DFT results

Compound; Symmetry; System; Theory; Volume [Å³ per atom]; observed
B1 scandium arsenide; -; -; BLYP; 21.6; volume = 20.39 Å³/atom (diffraction)
tetragonal CSi9; #119; -; GFN1-xTB (tight binding); 19.4; -
rhombohedral Hf4TiC2N3; #160; uniaxial [0001] strain of -0.75%; PET-MAD-S 1.6 (machine-learned potential); 11.5; -
rhombohedral Hf5Al2C3; #166; -; GGA-PBEsol; 15.5; -
Ga3AsSb2; Imm2; +2.4% biaxial strain in the (001) plane; MACE-MPA-0 (machine-learned potential); 28.3; -
ScGeBi3Se7; P3m1; -; rev-vdW-DF2; 26.9; -
rhombohedral InGaN2; #160; -; PET-OMat-S (machine-learned potential); 13.9; -
hexagonal HfMoN2; #187; (0001) in-plane biaxial strain of -1.5%; GGA-PBEsol; 12.1; -
orthorhombic CTiO4; #65; -; SCAN; 8.1; -
Ga3Al2As4Sb; R3m; +0.8% biaxial strain in the (0001) plane; PET-MAD-S 1.6 (machine-learned potential); 24.4; -
hollandite-type KRu4O8; -; uniaxial [001] strain of -0.5%; GGA-PBE; 12.0; unstrained KRu4O8 (I4/m): volume = 11.72 Å³/atom (diffraction)
monoclinic HfVSe4; #10; -; PBE+D3(BJ); 21.4; -
rhombohedral LiHF2 (lithium bifluoride); #166; -; r²SCAN; 8.3; -
HgZn2O3; R3; +1.2% biaxial strain in the (0001) plane; GGA-PBEsol; 13.6; -
monoclinic Al4B3P7; #8; (001) in-plane biaxial strain of +1%; PET-OMAD-S+D3(BJ) (machine-learned potential); 16.0; -
trigonal Ge3SiC2; #156; at 2 GPa; GFN1-xTB (tight binding); 15.8; -
ThNi2P2; P4/nmm; +1.5% biaxial strain in the (100) plane; r²SCAN; 15.3; -
ZnCdW2O8; P2; +1.6% uniaxial strain along [100]; SevenNet-l3i5 (machine-learned potential); 12.5; -
tetragonal GeC3; #115; -; SCAN; 8.5; -
orthorhombic BaSrZr2O6; #44; at 4 GPa; rigid-ion Morse (force field); 14.2; -
tetragonal MoW2; #139; -; GGA-PBEsol; 15.6; -
PdPt3; R-3m; -; GGA-PBEsol; 14.9; -
tetragonal Ag2Li4BiSb; #129; uniaxial [100] strain of -1%; PET-OMat-S (machine-learned potential); 18.8; -
B2 MgLa; -; (001) in-plane biaxial strain of -3%; PBE+D3(BJ); 28.9; unstrained MgLa (Pm-3m): volume = 31.29 Å³/atom (diffraction)